formula	symmetry	case	experimental value	method	result
Al9Co3Nd2	Cmcm, No. 63	-	-	r2SCAN meta-GGA	bulk modulus B_0 114 GPa
MgY2S3	P-3m1, No. 164	-	-	r2SCAN meta-GGA	density 4.10 g/cc; E_compound − E_competing phases 42 meV per atom; crystal binding energy relative to isolated atoms 5.16 eV atom⁻¹; electronic density of states at the Fermi level N(E_F) 0.29 per eV per atom
ZrSbH	P4/nmm, No. 129	-	-	r2SCAN meta-GGA	elastic shear modulus 65 GPa; modulus of elasticity 162 GPa
Ga2Si2O7	C2/c, No. 15	-	-	HSE06 hybrid DFT	calculated energy gap 6.06 eV
Sn2HfO6	Pnnm, No. 58	-	-	r2SCAN meta-GGA	net spin moment 0.00 Bohr magnetons per atom
Ba4Bi2O	I4/mmm	-	-	HSE06 hybrid DFT	net spin moment 0.00 Bohr magnetons per atom
ordered Sn0.5Ge0.5Te	Pm, No. 6	-	-	the study of doping limits (r2SCAN, against HSE06's band edges)	E_CBM − E_pin for n-type doping 0.42 eV; p-type dopability limit above the valence band edge -0.66 eV
Fe2O2(TeO3)	P21/c	-	-	r2SCAN+U	density 5.25 g/cc; E_compound − E_competing phases 1 meV per atom
trirutile WNbLiO6	-	-	-	HSE06 (on a learned potential's structures, which DFT didn't relax again where its forces were small, with any size correction from that potential's own relaxations, and in HSE06's lattice)	E_m(V_O) for 3D percolation (HSE06) 4.64 eV
thio-LISICON Li4GeS4	-	-	volume 18.59 Å³/atom (diffraction)	r2SCAN+rVV10	volume per atom 18.4 Å^3/atom
NiCu6Dy2Ba4O15	Cmmm, No. 65	-	-	r2SCAN meta-GGA	enthalpy of formation -2.00 eV atom⁻¹
NiOs	P4/mmm	(201) surface, no spin	-	r2SCAN meta-GGA	workfunction 4.99 eV